DFT results

When HgS₈Zn₇ (Pm) is calculated with DFT (PBE), the average distance between S and its 4 nearest neighbours is 2.390 Å. Experiment gives AuKS (Cmcm) a volume of 26.89 Å³/atom (diffraction). When AuKS (Cmcm) is calculated with r2SCAN meta-GGA, the mean atomic volume is 28 A^3/atom. When the (11-20) surface of In4As3Sb (P3m1) (4.4 Å film) is calculated with DFT (PBE), the ionisation energy is 5.2 eV. When Pb incorporated on the Al sublattice (Pb_{Al}) (site 4 of 4) in Al₂GaN₃ (Cm) (1 in 12) is calculated with DFT (PBEsol), the lattice parameter a is 11.63 Å, the b-axis lattice constant is 3.173 Å, the c lattice constant is 7.525 Å, the mean dopant–neighbour distance over the 4 closest atoms is 2.242 Å and the change in average atomic volume is 3.757 %. As measured, ZrTiO4 (alloy, Pbcn) has a band gap of 3.65 eV (diffuse reflectance at room temperature). We ran HSE06 hybrid DFT on ZrTiO4 (Pmn21) and found that its theoretical bandgap is 4.9 eV. We ran DFT (PBE) on the HfO₄Sn (100) surface (C2/m) (10.5 Å film) and found that its specific surface energy is 1.2 J m-2. We ran DFT (PBE) on Ag substituting for Si (site 2 of 2) in GeSi3O8 (Immm) (1 in 9) and found that its lattice parameter a is 5.571 Å, its b-axis lattice constant is 6.115 Å, its c lattice constant is 6.202 Å, its mean dopant–neighbour distance over the 6 closest atoms is 2.017 Å and its change in average atomic volume is 4.070 %. When Cl substituting for S (next to 1 Mo and 2 Ti) in TiMo2TaS8 (Pmm2) (1 in 32) is calculated with r2SCAN+D3(BJ), the N(E) within ~0.4 eV of EF is 0.421 states/eV per atom. When Ag incorporated on the Hg sublattice (Ag_{Hg}) in AlHgInS₂Se₂ (C2) (1 in 5) is calculated with DFT (PBE), the total spin moment per cell is 0.903 μB and the largest atomic spin magnetic moment is 0.142 μB. We ran DFT (PBE) on Ge₄SiSn₃ (R3) and found that its mean atomic volume is 25 A^3/atom. We ran DFT (PBEsol) on IrPt (P4/mmm) and found that its N(E) within ~0.4 eV of EF is 1.373 states/eV per atom. When the rutile GeO₂ (001) surface (7.3 Å film) is calculated with DFT (PBE), the average nearest-neighbour interatomic distance is 1.858 Å, the slab thickness between the outermost nuclei is 6.189 Å and the minimum interatomic distance is 1.820 Å. We ran DFT (PBEsol) on Sc3Al (Pm-3m) and found that its mean atomic volume is 21 A^3/atom. When the AlN₅Sc₄ (100) surface (C2/m) (13.6 Å film) is calculated with DFT (PBE), the specific surface energy is 3.3 J m-2. When a sheet of Fe2P2S3Se3 (Cm) (1 layer) is calculated with rVV10, the average nearest-neighbour interatomic distance is 2.205 Å, the vertical distance between the top and bottom atoms is 3.409 Å, the lattice parameter a is 6.139 Å and the b-axis lattice constant is 10.61 Å. When the HfN₃Ti₂ (101̄0) surface (P3̄m1) (10.6 Å film) is calculated with vdW-DF (remark: doubtful: it includes the strain energy of another functional's geometry), the specific surface energy is 2.5 J m-2. We ran PET-OMat-S (machine-learned potential) on the Al₂GaInSeTe₃ (010) surface (Immm) (8.8 Å film) and found that its specific surface energy is 0.2 J m-2. We ran SevenNet-l3i5 (machine-learned potential) on the (010) surface of HfNbC2 (Pmmn) (6.9 Å film) and found that its specific surface energy is 2.0 J m-2. We ran DFT (PBEsol) on InSc₂ (P6₃/mmc) and found that its enthalpy of formation is -0.4 eV per atom. As measured, In2Te3 (F-43m) has a volume of 35.18 Å³/atom (diffraction). We ran r2SCAN+D4 on Bi2Te3-type In₂Te₃ (R3̄m) and found that its mean atomic volume is 31 A^3/atom. We ran DFT-LDA on a neutral Hf vacancy in HfGeO4 (Cmmm) (24-atom cell) and found that its mean radial displacement of the defect's first coordination shell (positive outward) is 0.192 Å and its largest atomic shift in the host crystal is 0.450 Å. We ran LAK on the (0001) surface of lonsdaleite (C) (P63/mmc) (6.2 Å film, hydrogen-capped) and found that its conduction band minimum below the vacuum level is 0.6 eV. In experiments on bulk ClCs (Pm-3m), the band gap is 8.3 eV. We ran HSE06@PBE on the α-ClCs (110) surface (14.4 Å film) and found that its theoretical minimum vertical band gap is 5.661 eV. We ran DFT (PBEsol) on the (0001) surface of TiW2 (P-3m1) (16.5 Å film) and found that its average nearest-neighbour interatomic distance is 2.638 Å, its slab thickness between the outermost nuclei is 14.93 Å and its minimum interatomic distance is 2.456 Å.